With HSE, we obtain for orthorhombic AgSbSe (Pnma) a calculated band gap of 0.62 eV.

With HSE, we obtain for CaFe2O4-type BaEr2O4 (remark: 4f levels left out) a calculated band gap of 4.81 eV.

With HSE, we obtain for Bi15Sc16MoS48 (R3) a calculated band gap of 2.31 eV.

Calculations on rhombohedral YInSe3 (R3m) with DD-r2SCANH with spin-orbit coupling yield a calculated band gap of 1.67 eV.

Calculations on monoclinic BiSe2 (C2/m) with HSE yield a calculated band gap of 1.24 eV.

Calculations on Pr7Ni8AlBi8 (F-43m) with HSE (remark: 4f levels left out) yield a calculated band gap of 0.00 eV.

Calculations on Al2Te2Se (Imm2) with HSE yield a calculated band gap of 2.70 eV.

Calculations on orthorhombic Ga4As2O9 (Pbam) with HSE yield a calculated band gap of 4.90 eV.

Calculations on orthorhombic BaPt2Al (Pmmn) with r²SCAN yield a calculated band gap of 0.00 eV.

With r²SCAN, we obtain for La2Pt4B (C2/m) a calculated band gap of 0.00 eV.

Calculations on tetragonal Li2HgSiSe4 (I-42m) with r2SCANh yield a calculated band gap of 2.19 eV.

With r²SCAN, we obtain for wurtz-stannite Li2CdSnS4 a calculated band gap of 2.47 eV. In experiments on it, the band gap is 3.26 eV (orthorhombic).

With HSE, we obtain for 3R-WS2 (R3m) a calculated band gap of 1.63 eV. In the lab, WS2 (R3m) shows an optical gap of 2.07 eV (3R).

Calculations on TlBiO3 (R3c) with HSE yield a calculated band gap of 2.71 eV.

With r2SCAN+rVV10, we obtain for tetragonal ScVSi (P4/nmm) (NSP calculation) a calculated band gap of 0.00 eV.

With HSE, we obtain for HfO2 (Pbcn) a calculated band gap of 6.42 eV. When HfO2 (phase not stated) is measured, the band gap is 5.78 eV.

Calculations on Ba3PtO4 (P4/mbm) with HSE yield a calculated band gap of 1.19 eV.

With r2SCAN+rVV10, we obtain for Ba2PtCu (Amm2) a calculated band gap of 0.00 eV.

With DD-r2SCANH with spin-orbit coupling, we obtain for Aurivillius-phase SrBi2Nb2O9 (Cmc2_1) a calculated band gap of 4.19 eV. Experimentally, it has a band gap of 3.43 eV (powder, UV-visible absorption edge).

Calculations on tetragonal Na2InAlS4 (I-4) with r2SCAN+rVV10 yield a calculated band gap of 3.23 eV.

Calculations on kesterite AgCuZnSnSe4 with r²SCAN yield a calculated band gap of 0.10 eV. Experiment gives AgCuZnSnSe4 (alloy, I-4) a band gap of 1.12 eV (film).

With HSE, we obtain for Mg5Ta4O15 (P-3c1) a calculated band gap of 4.31 eV.

With HSE, we obtain for tetragonal AgCuI2 (I-42d) a calculated band gap of 2.40 eV.

Calculations on monoclinic KHC5O4S2 (P2_1/c) with HSE yield a calculated band gap of 1.69 eV.

Calculations on trigonal Sn2As2Te5 (P-3m1) with r2SCAN+rVV10 yield a calculated band gap of 0.15 eV.

With DD-r2SCANH with spin-orbit coupling, we obtain for hexagonal LaHSiO3 (P-62c) a calculated band gap of 7.13 eV.

Calculations on monoclinic SrAuO2 (C2/m) with G0W0 with spin-orbit coupling yield a calculated band gap of 3.13 eV.

Calculations on LN-type ZnSnO3 with an optimally tuned hybrid with spin-orbit coupling yield a calculated band gap of 3.73 eV. Experimentally, it has a band gap of 3.4 eV.

Calculations on orthorhombic La3InTe6 (Cmc2_1) with HSE yield a calculated band gap of 1.54 eV.

With r2SCAN+rVV10, we obtain for orthorhombic Ag2CdIn2Sn (Fmm2) a calculated band gap of 0.00 eV.

With HSE, we obtain for rhombohedral Sr6CdZr(BO3)6 (R-3) a calculated band gap of 5.92 eV.

Calculations on monoclinic YB3O6 (C2/c) with HSE yield a calculated band gap of 7.49 eV.